DFT results

ScYSi2O7 [C2], +3% equibiaxial strain in (010), other strain components zero by GW (G0W0 from PBEsol) => calculated bandgap 7.22 eV
ZrSiC2 [P63mc], (0001) biaxial strain, ε = -2% by revPBE => orientationally averaged effective hole mass (harmonic average) 0.591 m0
Ge2CdZnO4 [Cm] by PBE => calculated bandgap 1.06 eV
ordered In0.75Ga0.25As [R3m] by HSE06+D3(BJ)-ATM => calculated lowest direct bandgap 0.349 eV; vs experiment: In0.75Ga0.25As (alloy, F-43m): band gap 0.57 eV (12 K, band-to-band photoluminescence peak)
Zn3Cd4BeTe8 [Pm] by PET-MAD-S 1.6 (machine-learned potential) => Hill-averaged shear modulus G_H 17.48 GPa, isotropic Young's modulus in the Voigt–Reuss–Hill (VRH) scheme 46.13 GPa
B4N3P [Cm] by PET-OMat-S (machine-learned potential) (remark: without LO-TO splitting) => highest Γ-point phonon frequency 1079 cm^-1
Nb2WMoS8 [P-6m2], +1% uniaxial strain along [11-20] by LDA (remark: doubtful) => mean density of states in a window of roughly ±0.4 eV centred on E_F 0.362 states/eV per atom
AlInGa2O6 [Cm] by SevenNet-l3i5 (machine-learned potential) => bulk elastic modulus 98 GPa
Bi3SbS3Te3 [R3m], ε_[1-100] = -1%, uniaxial by PBE+D3(BJ) => conduction-band effective mass 0.33 m0
FeMnP2Se6, ultrathin sheet by PBE => ionisation energy 4.89 eV
YLa3O6 [R-3], -3% equibiaxial strain in (0001), other strain components zero by PBE (remark: doubtful) => orientationally averaged effective hole mass (harmonic average) 2.540 m0, strain energy 28.79 meV atom⁻¹
InSc2N3 [P-3m1] by PBE => orientationally averaged effective hole mass (harmonic average) 0.413 m0